EAM (force field) run on tetragonal Co-Pd-Ni compound Co₂PdNi₂ in #107 finished: shear modulus (Hill average) = 60.87 GPa, Young's modulus (Hill average) = 162.9 GPa, elastic constant C11 = 268.5 GPa, elastic constant C12 = 91.67 GPa, elastic constant C13 = 148.4 GPa, elastic constant C33 = 197.8 GPa
PET-MAD-S 1.6 (machine-learned potential) run on monoclinic In₂Ga₃BAl₂P₈ in #6 finished: shear modulus (Hill average) = 48.32 GPa, Young's modulus (Hill average) = 121.0 GPa, highest zone-centre vibration of the computed cell = 597.6 cm⁻¹, energy of mixing from InGa2AlP4 and InB2AlP4 in the Amm2 structure = 20.56 meV/atom, Poisson's ratio (Hill average) = 0.252, Vickers hardness (empirical estimate) = 7.296 GPa
PET-MAD-S 1.6 (machine-learned potential) run on orthorhombic Y₃SeS₂ in #71 finished: shear modulus (Hill average) = 37.45 GPa, Young's modulus (Hill average) = 98.09 GPa, highest zone-centre vibration of the computed cell = 280.5 cm⁻¹, energy of mixing from YS and YSe in the Fm-3m structure = 11.48 meV/atom, Poisson's ratio (Hill average) = 0.310, longitudinal speed of sound in a polycrystal = 5.137 km/s
PET-OMAD-S (machine-learned potential) run on cubic barium metatitanate in #221 finished: shear modulus (Hill average) = 110.2 GPa, Young's modulus (Hill average) = 272.1 GPa, elastic constant C11 = 295.9 GPa, elastic constant C12 = 108.0 GPa, elastic constant C44 = 122.6 GPa, Poisson's ratio (Hill average) = 0.234; vs measured: Young's modulus 120 GPa (cubic, ceramic, above Tc), C11 214 GPa (cubic), C12 140 GPa (cubic), C44 119 GPa (cubic); BaTiO3 (P4mm): Poisson's ratio 0.325 (298 K); BaTiO3 (tetragonal, P4mm): shear modulus 67 GPa (polycrystal, 293 K, isotropic average from single-crystal data)
PET-OMat-S (machine-learned potential) run on orthorhombic yttrium hafnium carbide YHfC₄ in #47 finished: shear modulus (Hill average) = 88.43 GPa, Young's modulus (Hill average) = 226.6 GPa
PET-OMAD-S (machine-learned potential) run on hexagonal Ti₆BGaSi in #174 finished: shear modulus (Hill average) = 85.87 GPa, Young's modulus (Hill average) = 211.8 GPa, highest zone-centre vibration of the computed cell = 586.8 cm⁻¹, energy of mixing from Ti6BSi2 and Ti6BGa2 in the P-62m structure = -2.743 meV/atom, Poisson's ratio (Hill average) = 0.233, longitudinal speed of sound in a polycrystal = 7.019 km/s
MACE-MPA-0 (machine-learned potential) run on triclinic yttrium scandium tantalum oxide YScTa₂O₈ in #1 finished: shear modulus (Hill average) = 54.28 GPa, Young's modulus (Hill average) = 141.2 GPa, highest zone-centre vibration of the computed cell = 793.0 cm⁻¹, Poisson's ratio (Hill average) = 0.301, longitudinal speed of sound in a polycrystal = 5.184 km/s, transverse speed of sound in a polycrystal = 2.765 km/s
RPBE run on cubic rubidium mercury fluoride RbHgF₃ in #221 finished: shear modulus (Hill average) = 16.66 GPa, Young's modulus (Hill average) = 45.34 GPa, elastic constant C11 = 94.77 GPa, elastic constant C12 = 33.99 GPa, elastic constant C44 = 10.88 GPa, Poisson's ratio (Hill average) = 0.361
PBEsol+D3 run on trigonal Hg₂SSe in #156 (remark: doubtful) finished: shear modulus (Hill average) = 8.90 GPa, Young's modulus (Hill average) = 25.47 GPa, elastic constant C11 = 72.55 GPa, elastic constant C12 = 58.17 GPa, elastic constant C13 = 50.59 GPa, elastic constant C33 = 83.57 GPa
MACE-MPA-0 (machine-learned potential) run on orthorhombic hafnium tin sulfide HfSnS₄ in #74 finished: shear modulus (Hill average) = 23.74 GPa, Young's modulus (Hill average) = 60.04 GPa, highest zone-centre vibration of the computed cell = 324.8 cm⁻¹, Poisson's ratio (Hill average) = 0.265, longitudinal speed of sound in a polycrystal = 3.882 km/s, transverse speed of sound in a polycrystal = 2.197 km/s
PET-OMat-S (machine-learned potential) run on VWSi4 in Cmmm finished: shear modulus (Hill average) = 140.9 GPa, Young's modulus (Hill average) = 339.1 GPa, Poisson's ratio (Hill average) = 0.203, longitudinal speed of sound in a polycrystal = 7.248 km/s, transverse speed of sound in a polycrystal = 4.424 km/s, elastic Debye temperature = 613.3 K
PET-OMat-S (machine-learned potential) run on orthorhombic Ga₃AlSb₂As₂ in #42 finished: shear modulus (Hill average) = 33.19 GPa, Young's modulus (Hill average) = 82.18 GPa, highest zone-centre vibration of the computed cell = 315.7 cm⁻¹, energy of mixing from Al2SbAs and Ga2SbAs in the P-4m2 structure = 1.141 meV/atom, Poisson's ratio (Hill average) = 0.238, Vickers hardness (empirical estimate) = 5.011 GPa
Stillinger-Weber (force field) run on zinc blende mercury(II) selenide in #216 finished: shear modulus (Hill average) = 18.81 GPa, Young's modulus (Hill average) = 50.32 GPa, elastic constant C11 = 70.47 GPa, elastic constant C12 = 42.16 GPa, elastic constant C44 = 22.76 GPa, Poisson's ratio (Hill average) = 0.338; vs measured: shear modulus 14.8 GPa (isotropic average of measured elastic constants), C11 69 GPa (0 K, 10 MHz ultrasonic pulse-echo), C12 51 GPa (single crystal), C44 23.07 GPa (0 K, 10 MHz ultrasonic pulse-echo), Poisson's ratio 0.361 (isotropic average of measured elastic constants)
MACE-MPA-0 (machine-learned potential) run on trigonal iron nickel selenide FeNiSe₂ in #164 finished: shear modulus (Hill average) = 19.38 GPa, Young's modulus (Hill average) = 52.70 GPa, elastic constant C11 = 100.0 GPa, elastic constant C12 = 63.27 GPa, elastic constant C13 = 37.19 GPa, elastic constant C33 = 93.66 GPa
PBEsol run on zinc blende indium mononitride (remark: doubtful) finished: shear modulus (Hill average) = 49.03 GPa, Young's modulus (Hill average) = 131.2 GPa, elastic constant C11 = 168.9 GPa, elastic constant C12 = 118.0 GPa, elastic constant C44 = 75.86 GPa, Poisson's ratio (Hill average) = 0.338
PET-OMat-S (machine-learned potential) run on tetragonal Fe-Co-Pd compound Fe₂CoPd in #123 finished: shear modulus (Hill average) = 58.59 GPa, Young's modulus (Hill average) = 157.7 GPa, elastic constant C11 = 229.0 GPa, elastic constant C12 = 110.6 GPa, elastic constant C13 = 158.5 GPa, elastic constant C33 = 232.0 GPa
MACE-MPA-0 (machine-learned potential) run on monoclinic Pb₄Si₄C₅Ge₃ in #6 finished: shear modulus (Hill average) = 23.71 GPa, Young's modulus (Hill average) = 63.24 GPa, highest zone-centre vibration of the computed cell = 602.9 cm⁻¹, Poisson's ratio (Hill average) = 0.333, longitudinal speed of sound in a polycrystal = 3.711 km/s, transverse speed of sound in a polycrystal = 1.855 km/s
PET-OMat-S (machine-learned potential) run on NaLiMgMn3O8 in R3m finished: shear modulus (Hill average) = 50.53 GPa, Young's modulus (Hill average) = 128.8 GPa, highest zone-centre vibration of the computed cell = 650.5 cm⁻¹, energy of mixing from Li2MgMn3O8 and Na2MgMn3O8 in the R-3m structure = 5.389 meV/atom, Poisson's ratio (Hill average) = 0.275, longitudinal speed of sound in a polycrystal = 6.590 km/s
MACE-MPA-0 (machine-learned potential) run on rhombohedral lanthanum aluminum gallium oxide La₂AlGaO₆ in #148 finished: shear modulus (Hill average) = 91.66 GPa, Young's modulus (Hill average) = 235.1 GPa, highest zone-centre vibration of the computed cell = 687.6 cm⁻¹, energy of mixing from LaGaO3 and LaAlO3 in the R-3c structure = 3.048 meV/atom
SevenNet-0 (machine-learned potential) run on monoclinic Zr₆CN₅ in #12 finished: shear modulus (Hill average) = 109.2 GPa, Young's modulus (Hill average) = 284.8 GPa
LDA run on monoclinic Sn₂Ge₂S₃Te in #6 finished: shear modulus (Hill average) = 25.08 GPa, Young's modulus (Hill average) = 62.28 GPa, highest zone-centre vibration of the computed cell = 299.1 cm⁻¹, Poisson's ratio (Hill average) = 0.242
PET-OMat-S (machine-learned potential) run on orthorhombic Co-Pt-Al compound Co₂PtAl in #47 finished: shear modulus (Hill average) = 73.16 GPa, Young's modulus (Hill average) = 192.4 GPa, Poisson's ratio (Hill average) = 0.315, longitudinal speed of sound in a polycrystal = 4.949 km/s, transverse speed of sound in a polycrystal = 2.573 km/s, elastic Debye temperature = 366.8 K
PET-OMAD-S+D3(BJ) (machine-learned potential) run on trigonal aluminum indium gallium selenide AlIn₂Ga₉Se₁₂ in #157 finished: shear modulus (Hill average) = 20.87 GPa, Young's modulus (Hill average) = 52.72 GPa, highest zone-centre vibration of the computed cell = 386.3 cm⁻¹, energy of mixing from InGa3Se4 and AlGa3Se4 in the P3m1 structure = -4.368 meV/atom
GFN1-xTB (tight binding) run on orthorhombic Al₂GaInP₃As in #25 finished: shear modulus (Hill average) = 31.49 GPa, Young's modulus (Hill average) = 82.07 GPa, energy of mixing from Ga2Al2P3As and In2Al2P3As in the Pmm2 structure = -47.45 meV/atom
r2SCAN run on cubic In₄As₃P in #215 (remark: doubtful) finished: shear modulus (Hill average) = 30.16 GPa, Young's modulus (Hill average) = 77.58 GPa, Poisson's ratio (Hill average) = 0.286, Vickers hardness (empirical estimate) = 4.555 GPa, longitudinal speed of sound in a polycrystal = 4.340 km/s, transverse speed of sound in a polycrystal = 2.376 km/s
PBEsol run on trigonal ZnSiN₂ (zinc silicon nitride) in #156 finished: shear modulus (Hill average) = 94.31 GPa, Young's modulus (Hill average) = 241.6 GPa, elastic constant C11 = 319.3 GPa, elastic constant C12 = 125.3 GPa
SevenNet-0 (machine-learned potential) run on monoclinic Mn-Co-Pt-Ni compound MnCo₃Pt₂Ni₂ in #12 finished: shear modulus (Hill average) = 63.85 GPa, Young's modulus (Hill average) = 171.5 GPa, highest zone-centre vibration of the computed cell = 245.6 cm⁻¹, energy of mixing from Co2PtNi and Mn2PtNi in the Cmmm structure = 14.73 meV/atom
PBE+D3(BJ) run on trigonal CaCl₂ (calcium dichloride) in #164 finished: shear modulus (Hill average) = 9.33 GPa, Young's modulus (Hill average) = 23.66 GPa, elastic constant C11 = 48.75 GPa, elastic constant C12 = 12.67 GPa, elastic constant C13 = 8.36 GPa, elastic constant C33 = 17.22 GPa
SevenNet-0+D3(BJ) (machine-learned potential) run on triclinic SbI₃Cl₇F in #1 finished: shear modulus (Hill average) = 3.70 GPa, Young's modulus (Hill average) = 9.71 GPa, highest zone-centre vibration of the computed cell = 558.2 cm⁻¹, energy of mixing from SbI3Cl8 and SbI3F8 in the P-1 structure = -9.056 meV/atom, Poisson's ratio (Hill average) = 0.315
PET-MAD-S 1.6 (machine-learned potential) run on In3BN4 in P-43m finished: shear modulus (Hill average) = 103.8 GPa, Young's modulus (Hill average) = 262.0 GPa, highest zone-centre vibration of the computed cell = 707.4 cm⁻¹, energy of mixing from BN and InN in the F-43m structure = 321.2 meV/atom
PET-OMat-S (machine-learned potential) run on monoclinic Re₂SiGe in #4 finished: shear modulus (Hill average) = 88.24 GPa, Young's modulus (Hill average) = 232.8 GPa, Poisson's ratio (Hill average) = 0.320, longitudinal speed of sound in a polycrystal = 4.956 km/s, transverse speed of sound in a polycrystal = 2.553 km/s, elastic Debye temperature = 348.9 K
SevenNet-0 (machine-learned potential) run on rhombohedral scandium indium gallium oxide ScInGa₂O₆ in #146 finished: shear modulus (Hill average) = 62.61 GPa, Young's modulus (Hill average) = 166.3 GPa, elastic constant C11 = 286.5 GPa, elastic constant C12 = 148.0 GPa, elastic constant C13 = 99.36 GPa, elastic constant C33 = 214.8 GPa